Calculated properties

crystal & space group & case & theory & remark & result & measured \\
\hline
Yb3InN2 & P63/mmc & - & optPBE-vdW & - & volume 20.1 Å³ per atom & - \\
hexagonal HfSSe & P6$_3$mc, No. 186 & - & LDA+SOC & - & calculated band gap 0.47 eV & - \\
tetragonal CsZn4As3 & P4/mmm, No. 123 & - & r2SCAN meta-GGA & - & ΔH$_f$ -0.41 eV atom⁻¹ & - \\
L10 NiFe & P4/mmm & +1.5% uniaxial strain along [100] & DFT (PBEsol) & not the ground state & net magnetic moment μ 0.00 μB per atom & unstrained NiFe (alloy, Fm-3m): saturation moment per atom = 1.64 μB (magnetic induction) \\
CdHgSe2 & P4/mmm & - & r2SCAN meta-GGA & - & density of states within about 0.4 eV of the Fermi energy 0.383 states/eV per atom & - \\
2H-SnS$_2$ & - & sheared by +2.4% between the [1$\bar{1}$00] and [11$\bar{2}$0] axes & HSE06+D3 & - & electron band mass 0.45 m_e & - \\
K3SbO4 & P-43n & -3% biaxial strain in the (001) plane & r2SCAN meta-GGA & - & volume 19.7 Å³ per atom & - \\
orthorhombic Ta$_3$VCo$_2$ & Fmm2, No. 42 & +1.5% uniaxial deformation along [001] & r2SCAN meta-GGA & - & density of states within about 0.2 eV of the Fermi energy 0.891 states/eV per atom; elastic strain energy 1.783 meV per atom; uniaxial stress (+ tensile, − compressive) 2.565 GPa & - \\
CsCl-type LaSb & Pm-3m & - & AM05+SOC & - & density of states within about 0.2 eV of the Fermi energy 0.802 states/eV per atom; Fermi-surface average of v$_F$ 2.965 10⁵ m/s & - \\
monoclinic W$_2$SeTe$_3$ & Pm, No. 6 & - & HSE06+D3(BJ) & - & calculated band gap 0.00 eV & - \\
TiNiSi-type MnCoSi & - & +2% uniaxial deformation along [010] & r2SCAN meta-GGA & - & volume 12.1 Å³ per atom & unstrained MnCoSi (Pnma): volume = 12.34 Å³/atom (diffraction) \\
cubic TiTaFeCo & F$\bar{4}$3m, No. 216 & - & DFT-LDA & - & density of states within about 0.2 eV of the Fermi energy 1.257 states/eV per atom; Fermi-surface average of v$_F$ 2.773 10⁵ m/s; spin polarisation of the electronic states near the Fermi level 1.54 %; maximum site-projected spin moment 0.551 μ_B & - \\
Pb5CdSn2Te8 & Cm & - & PET-OMat-S (machine-learned potential) & - & ΔH$_f$ -0.36 eV atom⁻¹ & - \\
monoclinic Se$_2$S & P2$_1$, No. 4 & (001) biaxial strain, ε = -3.6% & HSE06+D3 & doubtful: two programs disagree under rev-vdW-DF2 & longest Se bond length in the first coordination shell 2.353 Å & - \\
monoclinic C$_{10}$H$_6$Ga$_2$F$_4$N$_4$ & C2/m, No. 12 & - & HISS & doubtful & directionally averaged hole effective mass (harmonic mean) 2.777 m_e & - \\
Ga6AlBN4As4 & P1 & +1.5% biaxial strain in the (001) plane & DFT (PBEsol) & - & calculated band gap 0.00 eV & - \\